Calculated properties

Q: What does HISS give for Al1 In1 Mg1 [I4mm]?
A: The density of states within about 0.4 eV of the Fermi level is 0.382 states/eV per atom.

Task: estimate the vdW-DF3-opt1 result for a neutral Mo vacancy (site 1 of 4) in TaMo15 [Pm-3m] (32-atom cell).
Answer: density of states within about 0.4 eV of the Fermi level 0.659 states/eV per atom

Task: estimate the r2SCAN+SOC result for Al2 Pt3 Sc1 [P63/mmc].
Answer: density of states within about 0.4 eV of the Fermi level 0.262 states/eV per atom

Q: What does r2SCAN give for a neutral Zr antisite on the Ti site (ZrTi) in ordered Zr0.5Ti0.5N [I41/amd] (periodic cell with 32 atoms)?
A: The density of states within about 0.4 eV of the Fermi level is 0.404 states/eV per atom.

Task: estimate the rev-vdW-DF2 result for the neutral Ge vacancy (VGe) (site 10 of 13) in ordered Sn0.5Ge6.5C [Cm] (periodic cell with 48 atoms).
Answer: density of states within about 0.4 eV of the Fermi level 0.173 states/eV per atom

Q: What does rVV10 give for Zr3TaS8 [R-3m]?
A: The density of states within about 0.4 eV of the Fermi level is 0.325 states/eV per atom.

Task: estimate the rVV10 result for the neutral Se vacancy (Vac_Se) in Mo3 S6 Se2 V1 [P-6m2] (periodic cell with 36 atoms).
Answer: density of states within about 0.4 eV of the Fermi level 0.178 states/eV per atom, net spin moment of the cell 0.000 μB and largest spin moment on one atom 0.000 μB

Task: estimate the PBEsol result for TaNbW2 [P4mm].
Answer: density of states within about 0.4 eV of the Fermi level 0.666 states/eV per atom and energy of mixing from NbW and TaW in the P4/nmm structure -0.962 meV/atom

Task: estimate the r2SCAN+SOC result for C1 Sb3 Zr5 [P63/mcm].
Answer: density of states within about 0.4 eV of the Fermi level 0.518 states/eV per atom

Task: estimate the HSE06 result for the neutral Sr vacancy (VSr) in Ni2 Sb2 Sr1 [P4/nmm] (periodic cell with 30 atoms).
Answer: density of states within about 0.4 eV of the Fermi level 0.447 states/eV per atom

Q: What does r2SCAN+SOC give for Ag6 Ba1 In6 [C2/m]?
A: The density of states within about 0.4 eV of the Fermi level is 0.301 states/eV per atom.

Task: estimate the HSE06 result for Cd5 Sc6 Si1 [Cmmm].
Answer: density of states within about 0.4 eV of the Fermi level 0.544 states/eV per atom

Q: What does r2SCAN give for a Cr dopant on a Ta site (CrTa) (6-fold site) in epsilon-TaN [P-62m] (dopant: Cr, 5.56%) (remark: doubtful: the cells may differ in a second way, such as a distortion that only some of them made, so their differences needn't come from the stated change)?
A: The density of states within about 0.4 eV of the Fermi level is 0.132 states/eV per atom, the spin polarisation near the Fermi level is 33.34 %, the net spin moment of the cell is 2.225 μB and the largest spin moment on one atom is 2.297 μB.

Q: What does r2SCAN give for the neutral Pt vacancy (VPt) (site 5 of 5) in Pd1 Pt14 Ru1 [P4/mmm] (periodic cell with 32 atoms)?
A: The density of states within about 0.4 eV of the Fermi level is 1.359 states/eV per atom.

Q: What does LDA give for Ag2 Sb1 Se1 Te2 [Cmc21]?
A: The density of states within about 0.4 eV of the Fermi level is 0.640 states/eV per atom.

Q: What does PBEsol give for Sb7 Y1 [Pm] (far configuration)?
A: The density of states within about 0.4 eV of the Fermi level is 0.172 states/eV per atom and the interaction energy of the pair (negative for attraction) is -0.324 eV.

Task: estimate the LDA result for the neutral Zr self-interstitial (Zr_i) in In2 Mn1 Zr6 [P-62m] (periodic cell with 27 atoms).
Answer: density of states within about 0.4 eV of the Fermi level 1.040 states/eV per atom

Q: What does HISS give for a Bi dopant on a Sn site (BiSn) in Ba4 La1 O12 Sn3 [Im-3m] (substitution level 1/6)?
A: The density of states within about 0.4 eV of the Fermi level is 0.505 states/eV per atom.

Task: estimate the r2SCAN+D3(BJ)-ATM+SOC result for the neutral Al vacancy (VAl) (site 1 of 6) in Al3 W1 [C2/m] (periodic cell with 32 atoms).
Answer: density of states within about 0.4 eV of the Fermi level 0.323 states/eV per atom

Q: What does PBEsol give for a neutral Pt-on-Rh antisite (next to 3 Ga, 1 Pt and 8 Rh) in Rh6PtGa [C2/m] (32-atom cell)?
A: The density of states within about 0.4 eV of the Fermi level is 1.218 states/eV per atom.

Task: estimate the r2SCAN result for Sc substituting for Zr in C15 ZrMo2 [Fd-3m] (1 in 8).
Answer: density of states within about 0.4 eV of the Fermi level 0.619 states/eV per atom

As measured, CoPt (P4/mmm) has an ordered moment of 1.7 μB (for Co, on a powder).
Q: What does r2SCAN+rVV10 give for L10 CoPt [P4/mmm]?
A: The density of states within about 0.4 eV of the Fermi level is 0.821 states/eV per atom, the spin polarisation near the Fermi level is -63.91 % and the largest spin moment on one atom is 2.159 μB.

Task: estimate the PBEsol result for C3 Hf2 N1 Ti2 [R-3m].
Answer: density of states within about 0.4 eV of the Fermi level 0.242 states/eV per atom

Task: estimate the r2SCAN result for Hf4CN2 [P1].
Answer: density of states within about 0.4 eV of the Fermi level 0.278 states/eV per atom